With PBE, we obtain for Zn5CdO6 (P3m1) (-0.5% biaxial strain in the (0001) plane) an average volume per atom of 13.0 Å3/atom.

Calculations on WMo2 (P-3m1) with LDA yield an average volume per atom of 15.2 Å3/atom.

Calculations on CsCl-type AuTi with WC yield an average volume per atom of 16.8 Å3/atom. When it is measured, the volume is 17.23 Å³/atom (diffraction).

Calculations on ReMoTe4 (P-6m2) with rev-vdW-DF2 yield an average volume per atom of 25.5 Å3/atom.

Calculations on rock-salt PbSe with PET-OMat-S (machine-learned potential) yield an average volume per atom of 30.0 Å3/atom. When it is measured, the volume is 28.67 Å³/atom (298 K, diffraction).

Calculations on CrPt2LiO4 (P4/nmm) with PBE+U yield an average volume per atom of 12.8 Å3/atom.

Calculations on NiFeMn2 (P2/m) (-0.8% biaxial strain in the (001) plane) with MEAM (force field) yield an average volume per atom of 11.8 Å3/atom.

With PBEsol, we obtain for TaBiPbSrO6 (Amm2) (Amm2 order with 0% unlike pairs) an average volume per atom of 16.5 Å3/atom.

Calculations on Ba2SnPbO6 (P4/mmm) with PET-MAD-S 1.6 (machine-learned potential) yield an average volume per atom of 15.0 Å3/atom.

Calculations on AlCo (P213) (+3% biaxial strain in the (111) plane) with EAM (force field) yield an average volume per atom of 11.3 Å3/atom.

With r²SCAN+rVV10, we obtain for PbSiN2 (P3m1) (-0.5% biaxial strain in the (0001) plane) an average volume per atom of 15.0 Å3/atom.

With PBE, we obtain for Bi2RuFeO6 (R3) (-1.6% biaxial strain in the (0001) plane) an average volume per atom of 12.7 Å3/atom.

With PBE, we obtain for SiGe (P63/mmc) an average volume per atom of 18.3 Å3/atom.

Calculations on ordered AlAs0.5Sb0.5 (P3m1) with PBEsol yield an average volume per atom of 26.0 Å3/atom.

Calculations on Ga2AgAu (Fm-3m) (at 3 GPa) with PET-OMAD-S (machine-learned potential) yield an average volume per atom of 16.3 Å3/atom.

Calculations on In3Ag2 (C2/m) (at 0.5 GPa) with r²SCAN yield an average volume per atom of 21.7 Å3/atom.